Computed values

[vdW-DF3-opt1] GaB2 in #191: computed bandgap = 0.0 eV
[MN15-L] ScInN2 in P3m1, at 12 GPa: computed bandgap = 0.5 eV
[DFT-r2SCAN] InGa5NPBi4 in #25: lowest Γ-point phonon frequency excluding acoustic modes (imaginary reported as negative) = 31.82 1/cm
[DFT (LDA)] Ca3Ga2O6 in I4/mmm, at 3 GPa: cell volume per atom = 12 Å³ per atom
[PET-OMAD-S (machine-learned potential)] In5P2As2Sb in Imm2: cell volume per atom = 28 Å³ per atom
[DFT-HSE06] Al4TiGeO10 in Amm2: E_f = -2.9 eV per atom
[PET-OMAD-S (machine-learned potential)] CsCaSbBr6 in #149 (remark: without LO-TO splitting): ω_max(Γ) = 213 1/cm
[DFT-PBEsol] Ta5Mo in C2/m: DOS within ~0.2 eV of EF = 1.057 states/eV per atom, GH = 70.71 GPa, Young's modulus E in the Hill approximation = 191.3 GPa, VRH Poisson's ratio = 0.353, aggregate compressional wave velocity VP = 4.401 km/s, speed of sound (shear waves, polycrystal) = 2.097 km/s
[DFT-HSE06] ordered Mg0.75Cd0.25Te in #215, uniaxial strain ∥ [111]: -0.5%: computed bandgap = 2.7 eV [measured: Mg0.75Cd0.25Te (alloy, F-43m): band gap 2.8 eV (film)]
[DFT-HSE06] tetragonal scheelite bismuth orthovanadate: computed bandgap = 3.4 eV
[DD-r2SCANH] BeHgZn2S4 in #121: computed minimum direct energy gap = 3.192 eV
[DFT (LDA)] Ti2MoAu in #225: cell volume per atom = 15 Å³ per atom
[r2SCANh] K2HgSnSe4 in #121, -1.5% (001) biaxial strain: cell volume per atom = 28 Å³ per atom [measured: unstrained K2HgSnSe4 (I-42m): volume 28.27 Å³/atom (diffraction)]
[DFT-PBEsol] TaB (tantalum monoboride) in #63, strained +1.5% in shear between [100] and [010]: DOS within ~0.2 eV of EF = 0.210 states/eV per atom, ⟨vF⟩ = 6.584 10⁵ m/s, E(ε) − E(0) = 1.931 meV atom⁻¹, shear stress σs = 3.731 GPa
[DFT-r2SCAN] Sr2SnTe3 in C2/m: cell volume per atom = 36 Å³ per atom
[MACE-MPA-0 (machine-learned potential)] AlAsO4 in Fd-3m: cell volume per atom = 11 Å³ per atom [measured: AlAsO4 (P3121): volume 13.68 Å³/atom (diffraction)]
[r2SCAN+D3(BJ)-ATM] vanadium aluminium carbide MAX phase in #194: DOS within ~0.2 eV of EF = 0.535 states/eV per atom
[HSE03] Cd3Pt6CoNi2 in #12 (remark: doubtful): cell volume per atom = 16 Å³ per atom
[DFT-HSE06] In4SSe in C2/m: computed bandgap = 0.0 eV
[vdW-DF-cx] AuPSe2 in #6: DOS within ~0.4 eV of EF = 0.159 states/eV per atom
[DFT-PBEsol] Zn4OTe3 in #215, +3% (001) biaxial strain (remark: doubtful): DOS within ~0.2 eV of EF = 0.224 states/eV per atom
[vdW-DF-cx] RhAgCu4 in #216: DOS within ~0.2 eV of EF = 0.441 states/eV per atom
[DFT-HSE06] Fe2C (diiron carbide) in #140 (remark: doubtful): lowest Γ-point phonon frequency excluding acoustic modes (imaginary reported as negative) = -406.8 1/cm
[r2SCAN+rVV10] In2GaB6 in #166: cell volume per atom = 11 Å³ per atom
[DFT-r2SCAN] Zn2AlNO2 in Cmc21: unit-cell parameter a = 9.462 Å, lattice parameter b = 5.530 Å, unit-cell parameter c = 5.169 Å, mass per unit volume = 5.003 g/cm3, average nearest-neighbor distance = 1.863 Å
[DFT-r2SCAN] ordered Ta0.5Nb0.5W0.5Mo1.5 in #6: DOS within ~0.2 eV of EF = 0.474 states/eV per atom, ħω_p (directional average) = 7.453 eV, directionally averaged resistivity–mean free path product = 7.835 10⁻¹⁶ Ω m²
[rev-vdW-DF2] ordered Hf1.5Zr0.5Rh in #123: DOS within ~0.2 eV of EF = 0.792 states/eV per atom
[PET-OMat-S (machine-learned potential)] YZn4Ag in F-43m (remark: without LO-TO splitting): ω_max(Γ) = 228 1/cm
[DFT-PBEsol] FeNi5Zn2C2 in #139: DOS within ~0.4 eV of EF = 0.670 states/eV per atom, GH = 89.55 GPa, Young's modulus E in the Hill approximation = 237.4 GPa, highest zone-center phonon frequency of the computed cell = 833.7 1/cm, Fe3ZnC–Ni3ZnC mixing energy (Pm-3m endmembers as reference) = -2.152 meV atom⁻¹, VRH Poisson's ratio = 0.326
[DFT-PBEsol] Cd2PbHgSTe3 in #6: compression modulus = 40 GPa
[PET-OMat-S (machine-learned potential)] Sr2FeO2F2 in I4/mmm: cell volume per atom = 15 Å³ per atom
[DFT-PBEsol] Ga5P3As2 in I-4m2: Debye characteristic temperature from elastic data = 387.7 K